Computed values

| formula | symmetry | functional | average volume per atom [Å³/atom] | lab value |
|---|---|---|---|---|
| Ca₂Rh | Fm3̄m, #225 | r2SCAN | 27.1 | - |
| TlCrSn2Se6 | C2/m | r2SCAN+rVV10 | 28.6 | - |
| InTe | F4̄3m, #216 | r2SCAN+rVV10 | 41.7 | InTe (Fm-3m): volume = 29.22 Å³/atom (diffraction) |
| ilmenite NaSbO₃ | - | HSE06 | 13.1 | volume = 12.92 Å³/atom (diffraction) |
| Y₂Ga₃ | Cmcm, #63 | r2SCAN | 22.1 | - |
| Na₂ThP₂ | P3̄m1, #164 | r2SCAN+rVV10 | 24.3 | - |
| BeThB2O6 | P21 | r2SCAN | 8.6 | - |
| K₃NaP₂O₆F₂ | P3̄m1, #164 | HSE06 | 15.4 | volume = 15.14 Å³/atom (diffraction) |